Computed values

[PET-MAD-S 1.6 (machine-learned potential)] B2 LiAu: V/N = 15.0 Å^3/atom
[optB88-vdW] 2H-WSe2 [P63/mmc]: V/N = 21.2 Å^3/atom; vs experiment: volume 20.15 Å³/atom (diffraction)
[PET-OMat-S (machine-learned potential)] SnCdZn2O4 [P3m1]: V/N = 15.1 Å^3/atom
[MACE-MPA-0 (machine-learned potential)] SiO2 [Ima2]: V/N = 18.6 Å^3/atom; vs experiment: SiO2 (P3221): volume 12.54 Å³/atom (diffraction)
[PBEsol] HfTi3O8 [C222], biaxially strained by +1.5% in the (100) plane: V/N = 12.2 Å^3/atom
[PBE] AlB2-type TaB2: V/N = 9.2 Å^3/atom; vs experiment: volume 8.90 Å³/atom (diffraction)
[PBE] GaAl2BBi4 [P3m1]: V/N = 30.2 Å^3/atom
[PBEsol] MoSb [P-6m2]: V/N = 19.3 Å^3/atom
[PBEsol] CaHoPd2 [Fm-3m], biaxially strained by -1.5% in the (001) plane (remark: not the ground state): V/N = 20.4 Å^3/atom
[PBE] Zn2AgAl [F-43m]: V/N = 16.4 Å^3/atom
[r²SCAN] InSnTe2 [P4/mmm]: V/N = 31.3 Å^3/atom
[PET-MAD-S 1.6 (machine-learned potential)] BaO2 [Pnma]: V/N = 16.6 Å^3/atom; vs experiment: BaO2 (I4/mmm): volume 16.33 Å³/atom (diffraction)
[PET-MAD-S 1.6 (machine-learned potential)] Sr4Bi3 [I-43d], +1.2% uniaxial strain along [111]: V/N = 37.4 Å^3/atom; vs experiment: unstrained Sr4Bi3 (I-43d): volume 36.81 Å³/atom (diffraction)
[MACE-MPA-0 (machine-learned potential)] CuPdAgIn [F-43m]: V/N = 16.6 Å^3/atom
[MACE-MPA-0+D3(BJ) (machine-learned potential)] Hf2Zr2S3Se5 [P3m1]: V/N = 23.3 Å^3/atom
[LDA] ScMg2TaO6 [Fm-3m]: V/N = 12.2 Å^3/atom
[PBE] CSi3 [C2/m]: V/N = 14.9 Å^3/atom
[r²SCAN] HfZrS2Se2 [C2], 50% unlike-species pairs, C2 ordering: V/N = 32.2 Å^3/atom
[rSCAN] cubic RbCdF3 [Pm-3m]: V/N = 17.1 Å^3/atom
[LDA] GaAlPSb [Pmm2], biaxially strained by +1% in the (010) plane: V/N = 24.1 Å^3/atom
[PBE] B11 TiCu, ε_[100] = +0.8%, uniaxial: V/N = 14.5 Å^3/atom; vs experiment: unstrained TiCu (P4/nmm): volume 14.22 Å³/atom (diffraction)
[revTPSS] WMo2C3 [P-6m2]: V/N = 10.3 Å^3/atom
[MACE-MPA-0 (machine-learned potential)] ZrSiC2 [R3m]: V/N = 13.4 Å^3/atom
[PBE+D4] InGaO2 [R3m]: V/N = 15.5 Å^3/atom